{"compound": "BaCo2F6", "space_group": "P-31m, trigonal", "system": "+0.8% uniaxial strain along [11-20]", "method": "MACE-MPA-0 (machine-learned potential)", "atomic volume [A^3/atom]": 16.6}
{"compound": "HfTiN", "space_group": "P4/nmm, tetragonal", "method": "DFT-PBEsol", "ab-plane ρ × λ [10⁻¹⁶ Ω m²]": 9.254, "c-axis resistivity scaling figure of merit (ρ0λ) [10⁻¹⁶ Ω m²]": 55.73, "Poisson's ratio (Voigt–Reuss–Hill average)": 0.253, "polycrystalline longitudinal sound velocity [km s⁻¹]": 6.008, "polycrystalline shear wave velocity [km s⁻¹]": 3.456, "ΘD (elastic) [K]": 480.8}
{"compound": "SrBe2As2", "space_group": "I4/mmm", "method": "DFT-PBEsol", "remark": "without LO-TO splitting", "top zone-centre optical mode [cm⁻¹]": 520}
{"compound": "Ta3Mn3Ir3Al2Tl", "space_group": "Imm2", "system": "-2.25% biaxial strain in the (001) plane", "method": "DFT-HSE06", "calculated energy gap [eV]": 0.96}
{"compound": "CN", "space_group": "Pnnm, orthorhombic", "system": "-1.5% biaxial strain in the (010) plane", "method": "mBEEF", "strain energy [meV per atom]": 9.845, "direction-averaged in-plane stress σip (positive for tension) [GPa]": -16.50}
{"compound": "Ba2CrNbO6", "space_group": "Fm-3m", "method": "DFT-r2SCAN", "remark": "not the ground state", "highest spin magnetic moment among all atomic sites [Bohr magnetons]": 2.536}
{"compound": "CrNi2", "space_group": "P6_3/mmc, hexagonal", "system": "on the lattice of CrRh2", "method": "DFT-HSE06", "remark": "doubtful", "lowest q = 0 optical phonon frequency ν_opt (minus sign if imaginary) [cm⁻¹]": 60.31}
{"compound": "chalcopyrite AgGaS2", "space_group": "I-42d", "system": "+3% biaxial strain in the (110) plane", "method": "DFT-r2SCAN", "remark": "without LO-TO splitting", "top zone-centre optical mode [cm⁻¹]": 346, "lab value": "unstrained AgGaS2 (I-42d): highest zone-centre phonon = 368.3 cm⁻¹ (E(TO) mode)"}
{"compound": "AgIn2Sb", "space_group": "Cm, monoclinic", "method": "DFT-HSE06", "remark": "doubtful: it includes the strain energy of another functional's geometry", "enthalpy of formation [eV/atom]": 0.08}
{"compound": "MgScIrSi", "space_group": "F-43m", "method": "DFT-r2SCAN", "calculated direct gap Eg,dir [eV]": 1.331}
{"compound": "SrHgCu2As2", "space_group": "P-3m1, trigonal", "method": "r²SCAN+SOC", "enthalpy of formation [eV/atom]": -0.38}
{"compound": "L12 Pt3In", "space_group": "Pm-3m, cubic", "method": "HISS", "lowest q = 0 optical phonon frequency ν_opt (minus sign if imaginary) [cm⁻¹]": 111.3}
{"compound": "W4PdSi5", "space_group": "P4/mmm, tetragonal", "method": "PET-MAD-S 1.6 (machine-learned potential)", "remark": "without LO-TO splitting", "top zone-centre optical mode [cm⁻¹]": 308}
{"compound": "Ga2BAlN3P", "space_group": "Pm, monoclinic", "method": "DFT-PBEsol", "lowest q = 0 optical phonon frequency ν_opt (minus sign if imaginary) [cm⁻¹]": 143.9}
{"compound": "YPO2F2", "space_group": "P-4m2, tetragonal", "method": "optB88-vdW", "average DOS within approximately ±0.2 eV of the Fermi level [states/eV per atom]": 0.129}
{"compound": "ZnCN2", "space_group": "R-3m, rhombohedral", "method": "PET-OMat-S (machine-learned potential)", "VRH shear modulus G [GPa]": 31.56, "modulus of elasticity (Hill average) [GPa]": 85.67, "elastic stiffness coefficient c11 [GPa]": 126.1, "elastic stiffness coefficient c12 [GPa]": 54.17, "elastic stiffness coefficient c13 [GPa]": 70.63, "elastic stiffness coefficient c33 [GPa]": 359.2}
{"compound": "BaSrCu2Si2", "space_group": "P-3m1", "system": "on the lattice of BaCaCu2Si2", "method": "HISS", "average DOS within approximately ±0.2 eV of the Fermi level [states/eV per atom]": 0.609}
{"compound": "GaAl4P5", "space_group": "R3m", "method": "DFT-r2SCAN", "remark": "without LO-TO splitting", "top zone-centre optical mode [cm⁻¹]": 481}
{"compound": "MgCdS2", "space_group": "I-42d, tetragonal", "method": "DFT-PBEsol", "atomic volume [A^3/atom]": 23.6}
{"compound": "ScIn2GaO6", "space_group": "P-6m2", "method": "DFT-r2SCAN", "electron band mass [m0]": 0.27}
{"compound": "Ca2Ge2Te3Se", "space_group": "Pm, monoclinic", "method": "DFT-r2SCAN", "relative permittivity εr (electronic contribution, averaged over directions)": 11.26, "orientationally averaged refractive index in the long-wavelength limit": 3.356}
{"compound": "MgHfZnGa", "space_group": "Pmmm, orthorhombic", "system": "+0.75% biaxial strain in the (010) plane", "method": "DFT-PBEsol", "average DOS within approximately ±0.2 eV of the Fermi level [states/eV per atom]": 0.338, "average vF [10⁵ m/s]": 6.270, "strain energy [meV per atom]": 1.091, "direction-averaged in-plane stress σip (positive for tension) [GPa]": 1.350}
{"compound": "Au3TaSeTe3", "space_group": "R3m, rhombohedral", "method": "MACE-MPA-0 (machine-learned potential)", "bulk elastic modulus [GPa]": 25}
{"compound": "Li2HgSiS3Se", "space_group": "Cm", "method": "r²SCAN+D3(BJ)-ATM", "electron band mass [m0]": 0.24}
{"compound": "In4S2TeSe3", "space_group": "P1, triclinic", "method": "DFT-PBEsol", "remark": "doubtful", "low-frequency dielectric constant": 13.4}
{"compound": "CdPb3SSeTe2", "space_group": "Cm, monoclinic", "method": "DFT (LDA)", "polycrystalline shear wave velocity [km s⁻¹]": 1.649, "ΘD (elastic) [K]": 177.3}
{"compound": "SnPb2GeSe8", "space_group": "P2/m, monoclinic", "method": "DFT-HSE06", "calculated energy gap [eV]": 0.00}
{"compound": "MgYZn2Hg", "space_group": "I-4m2, tetragonal", "method": "HSEsol", "average DOS within approximately ±0.2 eV of the Fermi level [states/eV per atom]": 0.436}
{"compound": "ScNb2Ru3", "space_group": "P4/mmm", "system": "on the lattice of YNb2Ru3", "method": "DFT-r2SCAN", "average DOS within approximately ±0.2 eV of the Fermi level [states/eV per atom]": 0.828, "unscreened plasma energy averaged over polarisation directions [eV]": 4.134, "Drude plasma frequency for light polarized in the basal plane [eV]": 3.981, "ωp ∥ c [eV]": 4.425, "direction-averaged ρλ [10⁻¹⁶ Ω m²]": 11.19, "ab-plane ρ × λ [10⁻¹⁶ Ω m²]": 13.09}
{"compound": "Ga3AlAs3Sb", "space_group": "R3m, rhombohedral", "method": "GFN1-xTB (tight binding)", "atomic volume [A^3/atom]": 24.6}
{"compound": "V3Li", "space_group": "Cmmm, orthorhombic", "method": "DFT-r2SCAN", "remark": "doubtful", "electron-phonon coupling constant λ": 1.068, "electron mean free path (EMFP) at 300 K [nm]": 2.199}
{"compound": "BaIBr", "space_group": "F-43m, cubic", "method": "RPA@r²SCAN", "ΔH_mix relative to BaI2 (Fm-3m) and BaBr2 (Fm-3m) [meV per atom]": 29.77}